DFT results

| Crystal | Space group | Case | experiment | Method | Remark | Result |
|---|---|---|---|---|---|---|
| MoMnIrGe | F-43m, no. 216 | - | - | r2SCAN | doubtful | lattice constant a 6.080 Å; density 12.29 g/cm³; mean distance to the nearest neighbour 2.633 Å |
| IrIn2 | Fddd, no. 70 | -0.75% uniaxial strain parallel to [100] | - | r2SCAN | - | lattice constant a 5.319 Å; lattice constant b 9.925 Å; lattice constant c 18.11 Å; density 11.72 g/cm³; mean distance to the nearest neighbour 2.730 Å; shortest distance from In to its first shell of neighbours 2.704 Å |
| scrutinyite-type stannic oxide | - | - | a = 4.714, b = 5.727, c = 5.214 Å (powder, X-ray diffraction, on the paper's own axes); SnO2 (tetragonal, P42/mnm): density = 7 g/cm³ | r2SCAN | - | lattice constant a 4.739 Å; lattice constant b 5.753 Å; lattice constant c 5.248 Å; density 6.996 g/cm³; mean distance to the nearest neighbour 2.038 Å; shortest distance from Sn to its first shell of neighbours 2.038 Å |
| Mo3VS2Se6 | Pm, no. 6 | +1.2% (001) biaxial strain | - | r2SCAN+D3(BJ) | - | lattice constant a 5.738 Å; lattice constant b 3.308 Å; lattice constant c 12.61 Å; density 6.081 g/cm³; mean distance to the nearest neighbour 2.473 Å; shortest distance from V to its first shell of neighbours 2.469 Å |
| SnPtS4 | Imma, no. 74 | - | - | HSE06 | - | lattice constant a 7.118 Å; lattice constant b 7.342 Å; lattice constant c 10.14 Å; density 5.542 g/cm³; mean distance to the nearest neighbour 2.410 Å |
| 3R-tungsten disulphide | R3m, no. 160 | +1% uniaxial strain parallel to [1-100] | unstrained WS2 (3R, R3m): a = 3.16, c = 18.45 Å, density = 7.73 g/cm³ | HSE06+D3 | - | lattice constant a 3.167 Å; lattice constant c 18.90 Å; density 7.572 g/cm³; mean distance to the nearest neighbour 2.391 Å; shortest distance from S to its first shell of neighbours 2.391 Å; longest distance from S to its first shell of neighbours 2.400 Å |
| V10MnCuSi4 | I-42m, no. 121 | at 20 GPa | - | r2SCAN | - | lattice constant a 6.371 Å; lattice constant c 9.098 Å; density 6.657 g/cm³; mean distance to the nearest neighbour 2.303 Å; shortest distance from V to its first shell of neighbours 2.168 Å; longest distance from V to its first shell of neighbours 2.813 Å |
| PtPd3P | C2/m | - | - | r2SCAN | - | lattice constant a 7.809 Å; lattice constant b 7.866 Å; lattice constant c 5.308 Å; density 11.96 g/cm³; mean distance to the nearest neighbour 2.387 Å; β of the conventional cell 111.7 ° |